DFT (PBE) run on Co, (110) film, about 9 Å thick, with Ir for the outermost Co finished: magnetic moment per atom = 1.24 Bohr magnetons per atom
DFT (PBE) run on Hg₄Zn₄SeS₃Te₄ (space group Pm) finished: mean atomic volume = 28.5 A^3/atom
DFT (PBEsol) run on HfSeTe, neutral Te vacancy defect (Vac_Te) in a sheet, 48-atom simulation cell, with respect to the elemental phases finished: defect formation energy = 2.21 eV
DFT (PBEsol) run on SnGeSi2O8 (space group Immm) finished: static k value = 14.2
DFT (PBE) run on Ti₂CN (space group R3̄m), (112̄0) surface plane, thickness t = 6.1 Å finished: electron work function = 3.68 eV
PET-OMat-S (machine-learned potential) run on CdCl₂, neutral Cl vacancy defect (Vac_Cl) in a sheet, Cd-rich case, periodic cell with 36 atoms finished: defect formation energy = 0.96 eV
SCAN run on rock-salt KF, (001) surface plane, thickness t = 5.3 Å finished: ionisation energy = 6.34 eV; vs experimental value: KF (Fm-3m): ionisation energy = 10.44 eV (photoelectric threshold)
optB88-vdW run on SnPtSe₄ (space group P2/m), sheet, 1 monolayer (remark: doubtful: it includes the strain energy of another functional's geometry) finished: formation enthalpy = -0.27 eV atom⁻¹
DFT (PBEsol) run on Ge₅Si₇ (space group P1), neutral Ge vacancy defect (Vac_Ge) (site 5 of 5), Ge-rich case, periodic cell with 24 atoms (remark: doubtful) finished: defect formation energy = 2.90 eV
DFT (PBEsol) run on CuO, sheet finished: mean nearest-neighbor separation = 1.932 Å, geometric thickness (center to center of the outermost atoms) = 0.518 Å, mean interatomic distance between copper and its 4 nearest neighbouring atoms = 1.932 Å
PET-OMat-S (machine-learned potential) run on zinc-blende AlAs (space group F4̄3m), neutral Li at an interstitial site (Liᵢ), As-rich case, periodic cell with 32 atoms finished: defect formation energy = -0.26 eV
DFT (PBE) run on chalcopyrite AgInSe2 (space group I-42d) finished: density ρ = 5.458 g/cm³, mean nearest-neighbor separation = 2.653 Å, lattice constant a = 6.194 Å, cell parameter along the c axis = 12.07 Å, mean interatomic distance between indium and its 4 nearest neighbouring atoms = 2.646 Å; vs experimental value: density = 5.8 g/cm³ (chalcopyrite), a = 6.102, c = 11.69 Å (chalcopyrite, 298 K)
PBE+D3(BJ) run on GaSe (space group Cm) finished: mean atomic volume = 24.4 A^3/atom; vs experimental value: GaSe (P63/mmc): volume = 24.24 Å³/atom (diffraction)
DFT (PBEsol) run on SrZnNF (space group P4/nmm), substitutional La impurity at the Sr site (La_Sr), La doping level: 12.5% finished: lattice constant a = 3.657 Å, cell parameter along the c axis = 8.423 Å, ΔV_atom/V_atom = 0.478 %
DFT (PBEsol) run on hexagonal WN (space group P6̄m2), (112̄0) surface plane, thickness t = 7.1 Å finished: electron work function = 4.59 eV; vs experimental value: WN (phase not stated): work function = 5 eV
DFT (PBE) run on Au₂InGa₂ (space group P6₃/mmc), (0001) surface plane, thickness t = 6.6 Å finished: mean density of states in a window of roughly ±0.2 eV centred on EF = 0.405 states/eV per atom